Compound & Symmetry & Method & Remark & Cell volume per atom [Å^3/atom] & expt. \\
\hline
calcium manganate & Pnma, orthorhombic & MACE-MPA-0 (machine-learned potential) & not the ground state & 10.9 & - \\
InGaAl2Sb3As & Pm, monoclinic & DFT-PBEsol & - & 28.8 & - \\
copper silver chloride Cu3AgCl4 & P-43m, cubic & GFN1-xTB (tight binding) & - & 22.3 & - \\
ScIn2N3 & Cmc21 & DFT-r2SCAN & - & 15.2 & - \\
LuAuGe & P63mc & PET-OMat-S (machine-learned potential) & - & 20.3 & volume 19.68 Å³/atom (diffraction) \\
intermetallic PtNiCuZn & Pmm2, orthorhombic & PET-OMat-S (machine-learned potential) & - & 13.0 & - \\
vacancy-ordered double perovskite cesium hexachlorotellurate & - & PET-OMAD-S+D3(BJ) (machine-learned potential) & - & 29.0 & volume 31.65 Å³/atom (diffraction) \\
CdHgSSe & R3m, rhombohedral & DFT-PBE & - & 28.4 & - \\
SnGeSb2Te5 & Cm, monoclinic & MACE-MPA-0 (machine-learned potential) & - & 33.7 & - \\
Cu4OS & P-43m, cubic & DFT-PBEsol & - & 15.6 & - \\
ZnCd3TeSe2S & Cm & Stillinger-Weber (force field) & - & 27.1 & - \\
Ga4AlSb2As3 & Cm & DFT-PBE & - & 26.2 & - \\
Si2GeO6 & C2, monoclinic & RPBE & - & 14.3 & - \\
NaLi3H8N4 & C2, monoclinic & DFT-PBEsol & - & 8.8 & - \\
BiSbSe2Te & R3m, rhombohedral & PET-OMat-S+D3(BJ) (machine-learned potential) & - & 29.0 & - \\
Cs2PbGeCl6 & Fm-3m, cubic & DFT-PBEsol & - & 31.7 & - \\
gallium aluminum indium oxide GaAl2InO6 & Pm, monoclinic & MACE-MPA-0 (machine-learned potential) & - & 10.5 & - \\
fluorite-type PtIn2 & - & DFT-PBEsol & - & 21.6 & volume 21.37 Å³/atom (diffraction) \\
Y2Sc6AlGaN10 & P1, triclinic & SevenNet-l3i5 (machine-learned potential) & - & 11.9 & - \\
B8P3N5 & Cm, monoclinic & SevenNet-l3i5 (machine-learned potential) & doubtful: it relaxed to a cell whose proportions differ from the given one's by over 8% & 8.1 & - \\
cesium lithium indium chloride Cs2LiInCl6 & P4/mmm, tetragonal & PET-OMat-S (machine-learned potential) & - & 30.6 & Cs2LiInCl6 (R-3m): volume 28.02 Å³/atom (diffraction) \\
molybdenum mononitride & P63/mmc, hexagonal & DFT-PBE & - & 10.1 & MoN (P63mc): volume 10.01 Å³/atom (diffraction) \\
Cd5ZnSe3Te3 & Cm, monoclinic & SevenNet-l3i5 (machine-learned potential) & - & 32.0 & - \\
scandium aluminum gallium oxide ScAl2GaO6 & Cm, monoclinic & DFT-PBEsol & - & 9.9 & - \\
Ga2AlAsSb2 & P3m1, trigonal & DFT-PBE & - & 28.0 & - \\
sodium lithium tantalum oxide NaLiTa2O6 & R3, rhombohedral & DFT-PBEsol & - & 11.3 & - \\
Sn2SiGe5 & Cm & DFT-PBE & - & 26.4 & - \\
SiGe & C2/m, monoclinic & SevenNet-l3i5 (machine-learned potential) & - & 22.0 & - \\
sphalerite (zinc sulphide) & - & DFT-r2SCAN & - & 19.6 & volume 19.78 Å³/atom (diffraction) \\
D019 Mg3Sn & - & DFT (LDA) & - & 21.3 & - \\
silver palladium oxide Ag2PdO2 & Immm, orthorhombic & DFT-r2SCAN & - & 13.6 & volume 13.56 Å³/atom (diffraction) \\
Sn5S9Se & Cm, monoclinic & PBE+D3(BJ) & - & 22.8 & - \\